Nb₂AlC MAX phase was studied in revPBE (remark: without LO-TO splitting), where its highest Γ-point phonon frequency equals 626 cm⁻¹. galena (lead monosulfide) was studied in BLYP (remark: negative for an imaginary frequency, so the structure is unstable in this method; without LO-TO splitting), where its highest Γ-point phonon frequency equals -50 cm⁻¹. Experimentally, PbS (Fm-3m) has a highest zone-centre phonon of 65 cm⁻¹ (at 300 K). Within BLYP, B1 lithium bromide (remark: without LO-TO splitting) is found to have a highest Γ-point phonon frequency of 78 cm⁻¹. Measurements on LiBr (Fm-3m) find a highest zone-centre phonon of 171 cm⁻¹ (film, 295 K, far-infrared transmission minimum). LHO pyrochlore was studied in optB88-vdW (remark: without LO-TO splitting), where its highest Γ-point phonon frequency equals 747 cm⁻¹. Experiment gives it a highest zone-centre phonon of 755 cm⁻¹ (pyrochlore, powder, highest Raman-active mode, F2g, Raman spectroscopy). TlCl (Pm-3m) was studied in vdW-DF2 (remark: without LO-TO splitting), where its highest Γ-point phonon frequency equals 43 cm⁻¹. Experiment gives it a zone-centre TO phonon of 63 cm⁻¹ (infrared reflectivity oscillator fit). rock-salt argentous fluoride was studied in SCAN (remark: without LO-TO splitting), where its highest Γ-point phonon frequency equals 192 cm⁻¹. Measurements on it find a zone-centre TO phonon of 5.1 THz (NaCl structure). Within HSE06+D3, anatase (titanium(IV) oxide) (remark: without LO-TO splitting) is found to have a highest Γ-point phonon frequency of 655 cm⁻¹. Experimentally, it has a highest zone-centre phonon of 639 cm⁻¹ (anatase, powder, Raman). monoclinic digallium trisulfide was studied in PBE0 (remark: without LO-TO splitting), where its highest Γ-point phonon frequency equals 411 cm⁻¹. In the lab, Ga2S3 (Cc) shows a highest zone-centre phonon of 411 cm⁻¹ (powder, infrared spectroscopy).